Simulation summary

## Pb2ZrTiO6 (Pmm2), +0.75% uniaxial strain along [100]
GGA-PBEsol results
atomic volume: 13.6 Å^3/atom

## ordered Zr0.5Ti0.5O2 (#115)
GGA-PBEsol results
atomic volume: 10.4 Å^3/atom

## Hf3TiN4 (Pm-3m)
AM05 results
enthalpy of formation: -1.85 eV per atom

## La2O3 (#164), +1.2% biaxial strain in the (10-10) plane
r2SCAN+D4 results
atomic volume: 16.5 Å^3/atom
lab value: unstrained La2O3 (Ia-3): volume = 18.62 Å³/atom (diffraction)

## ordered Al0.625Ga0.375Te0.5Se0.5, freestanding sheet, +0.8% biaxial strain in its plane
GGA-PBEsol results
remark: doubtful
IP: 5.27 eV

## CdVAsO6 (P-1)
GGA-PBEsol results
calculated lowest direct band-gap energy E_dir: 1.483 eV

## Cu2ZnPbS4 (#82)
WC results
remark: doubtful
density of electronic states g(E) within roughly 0.2 eV on either side of the Fermi level: 0.264 states/eV per atom

## diamond cubic Sn, -1.6% uniaxial strain along [001]
GGA-PBE results
atomic volume: 36.5 Å^3/atom
lab value: unstrained Sn (Fd-3m): volume = 34.19 Å³/atom (diffraction)

## Hg2NBr (#160), at 2 GPa
GGA-PBEsol results
calculated bandgap energy: 0.00 eV

## Nb2MoS4Se2, freestanding sheet
GGA-PBE results
remark: doubtful
IP: 5.86 eV

## AgIn (#187)
MACE-MPA-0 (machine-learned potential) results
atomic volume: 21.2 Å^3/atom

## Ga5AlN6 (R3), +0.5% uniaxial strain along [0001]
PET-OMat-S (machine-learned potential) results
atomic volume: 11.6 Å^3/atom

## CoNiCu (#44), +3% biaxial strain in the (100) plane
EAM (force field) results
energy difference ΔE with respect to the unstrained lattice: 17.38 meV atom⁻¹
mean in-plane normal stress in the tension-positive convention: 7.505 GPa

## Pb2HfNbO6 (#123), +2.4% biaxial strain in the (110) plane
GGA-PBEsol results
unit-cell parameter a: 4.073 Å
c lattice constant: 8.353 Å
calculated density: 9.379 g/cm³
mean nearest-neighbour (NN) spacing: 2.195 Å
d_min(Nb–first shell): 2.036 Å
d_max from Nb to its first coordination shell: 2.054 Å

## Fe2Co3Pt3 (#115), -1.2% uniaxial strain along [001]
GGA-PBE results
density of electronic states g(E) within roughly 0.2 eV on either side of the Fermi level: 0.801 states/eV per atom
degree of spin polarisation around EF: -52.71 %
maximum local spin moment: 2.983 Bohr magnetons
energy difference ΔE with respect to the unstrained lattice: 0.927 meV atom⁻¹
tension-positive uniaxial stress: -1.919 GPa

## ordered W0.5Mo0.5Se2, freestanding sheet
HSE06@PBE results
calculated lowest direct band-gap energy E_dir: 2.052 eV

## ordered Sc0.25In0.5Al0.25N (#12)
LDA results
conduction-band effective mass: 0.19 mₑ

## ordered CuAl0.5Ga0.5O2 (#164)
r²SCAN results
atomic volume: 10.4 Å^3/atom

## low quartz (SiO2), -2% uniaxial strain along [0001]
MACE-MPA-0 (machine-learned potential) results
energy difference ΔE with respect to the unstrained lattice: 1.504 meV atom⁻¹
tension-positive uniaxial stress: -1.779 GPa

## Ta2WC3 (#12), at 10 GPa
r²SCAN results
atomic volume: 10.6 Å^3/atom

## PbSnSSe (R3m), +1.6% biaxial strain in the (0001) plane
r2SCANh results
calculated bandgap energy: 0.00 eV

## ordered GaSe0.5S0.5 (#187), P-6m2 order with 0% unlike pairs
LDA results
remark: doubtful: it includes the strain energy of another functional's geometry
enthalpy of formation: -0.61 eV per atom

## La2YAl3O9 (#65), +2% biaxial strain in the (001) plane
GGA-PBE results
d_max from Al to its first coordination shell: 1.947 Å
perpendicular strain ε⊥ along the (001) normal: -1.388 %

## LaGaO3 (#221)
GGA-PBEsol results
unit-cell parameter a: 3.866 Å
calculated density: 7.374 g/cm³
mean nearest-neighbour (NN) spacing: 2.093 Å
lab value: LaGaO3 (perovskite, Pnma): density = 7.208 g/cm³ (from unit-cell volume)

## ordered Sr0.5Ca0.5ZrO3 (#123)
LDA results
remark: doubtful
hole eff. mass (directional harmonic avg.): 1.242 mₑ

## InLiMoO4 (Cm)
r²SCAN results
remark: doubtful: it includes the strain energy of another functional's geometry
enthalpy of formation: -1.92 eV per atom

## SrZrFe4 (#216), at 16 GPa
GGA-PBE results
unit-cell parameter a: 6.973 Å
calculated density: 7.878 g/cm³
mean nearest-neighbour (NN) spacing: 2.599 Å
d_min(Sr–first shell): 2.892 Å
d_max from Sr to its first coordination shell: 3.020 Å
volumetric strain: -13.19 %

## ScTaGa2 (#31)
GGA-PBEsol results
atomic volume: 17.4 Å^3/atom

## Zr3Ge3N8 (#166)
PET-OMat-S (machine-learned potential) results
enthalpy of formation: -0.60 eV per atom

## 2H-SiC (#186), +0.8% biaxial strain in the (10-10) plane
GGA-PBEsol results
atomic volume: 10.5 Å^3/atom
lab value: unstrained SiC (P63mc): volume = 10.34 Å³/atom (diffraction)

## Zr3Si3N8 (R3), on the lattice of Ge3Si3N8
HSE06@PBE results
calculated lowest direct band-gap energy E_dir: 2.924 eV

## Cs3VF8 (P63mc)
PBE+U results
calculated E_CBM − E_VBM over the mesh k-points only (may exceed the true Eg, taken as 0 if below 0.1 eV): 1.27 eV